[PET-OMAD-S (machine-learned potential)] VAgAu [C2/m], 2 + 2 superlattice: Voigt–Reuss–Hill shear modulus = 54.80 GPa, Young's modulus (Voigt–Reuss–Hill average) = 144.3 GPa, ν_VRH = 0.317, aggregate compressional wave velocity VP = 4.023 km/s, transverse elastic wave velocity in the polycrystal = 2.085 km/s, Debye temperature derived from elastic moduli = 277.9 K
[OFR2] La2Pd4Sb2AsP [P-4m2], SL with (m, n) = (1, 1) (remark: doubtful: it includes the strain energy of another functional's geometry): E_form = -0.99 eV per atom
[HISS] Cs2NiRhS4 [P2/m], 1 + 1 superlattice: total magnetic moment per atom = 0.12 μ_B/atom
[mTASK] IrTeF [P3m1]: theoretical band-gap energy = 1.49 eV
[r2SCAN] TiGeO4 [P21], SL with (m, n) = (2, 2): V/N = 17.7 A^3/atom
[LDA] ZrV2Mn [P4/mmm]: density of electronic states g(E) within roughly 0.4 eV on either side of the Fermi level = 1.103 states/eV per atom
[PET-MAD-S 1.6 (machine-learned potential)] Al2Si2SbP [Pc], SL with (m, n) = (2, 2): bulk modulus B0 = 70 GPa
[SevenNet-0 (machine-learned potential)] Ta2WMn [P4/mmm]: E_form = -0.21 eV per atom
[PBEsol] Zr2NbVC2N2 [P2/m], SL with (m, n) = (2, 2): density of electronic states g(E) within roughly 0.4 eV on either side of the Fermi level = 0.412 states/eV per atom
[r2SCAN] Cs2Au2TeSe [C2/m], SL with (m, n) = (2, 2) (remark: doubtful): electron band mass = 0.38 m₀
[r2SCAN] Pb2SeS [R-3m], SL with (m, n) = (2, 2): Voigt–Reuss–Hill shear modulus = 30.70 GPa, Young's modulus (Voigt–Reuss–Hill average) = 77.55 GPa, ν_VRH = 0.263, aggregate compressional wave velocity VP = 3.504 km/s, transverse elastic wave velocity in the polycrystal = 1.986 km/s, Debye temperature derived from elastic moduli = 216.4 K
[PET-MAD-S 1.6 (machine-learned potential)] TaTiRu2 [Pccm], 2 + 2 superlattice: V/N = 15.4 A^3/atom
[r2SCAN] Hf2Zr2C3S [Cmmm], 1 + 1 superlattice: density of electronic states g(E) within roughly 0.4 eV on either side of the Fermi level = 0.248 states/eV per atom
[r2SCAN] Au3InBiSb [Cmmm], SL with (m, n) = (1, 1): density of electronic states g(E) within roughly 0.4 eV on either side of the Fermi level = 0.448 states/eV per atom
[HSE06] Sr2Ag2Pd2ZnGe3 [P2], SL with (m, n) = (2, 2): theoretical band-gap energy = 0.00 eV
[PBEsol] TiSe [P-6m2]: V/N = 16.5 A^3/atom [experimental value: TiSe (P63/mmc): volume 17.06 Å³/atom (diffraction)]
[r2SCAN] Zr2PdAuGa2 [P-3m1], 2 + 2 superlattice: density of electronic states g(E) within roughly 0.4 eV on either side of the Fermi level = 0.524 states/eV per atom, Voigt–Reuss–Hill shear modulus = 56.92 GPa, Young's modulus (Voigt–Reuss–Hill average) = 149.6 GPa, ν_VRH = 0.314, aggregate compressional wave velocity VP = 4.638 km/s, transverse elastic wave velocity in the polycrystal = 2.413 km/s
[PBEsol] CuPtAl3 [P2/m], SL with (m, n) = (1, 1): Debye temperature derived from elastic moduli = 429.0 K
[TM] Mn2Fe4SiGe [P4/mmm], SL with (m, n) = (1, 1): density of electronic states g(E) within roughly 0.4 eV on either side of the Fermi level = 0.679 states/eV per atom, spin polarization near EF = -8.18 %, largest local spin magnetic moment μ_spin = 2.471 Bohr magnetons
[r2SCAN+D3(BJ)-ATM] Ca6SiGeO2 [P4/mmm], SL with (m, n) = (2, 2): V/N = 20.5 A^3/atom
[PET-OMat-S (machine-learned potential)] Co2GaGe [Fm-3m]: aggregate compressional wave velocity VP = 4.974 km/s, transverse elastic wave velocity in the polycrystal = 2.307 km/s, Debye temperature derived from elastic moduli = 335.9 K
[vdW-DF-C09] PbHfO3 [Amm2]: electron band mass = 0.32 m₀
[SevenNet-0 (machine-learned potential)] YGaSiGe [P4/mmm], SL with (m, n) = (1, 1): V/N = 19.7 A^3/atom
[r2SCAN] MnFeCo2Si2 [Pmc21], SL with (m, n) = (1, 1): total magnetic moment per atom = 1.12 μ_B/atom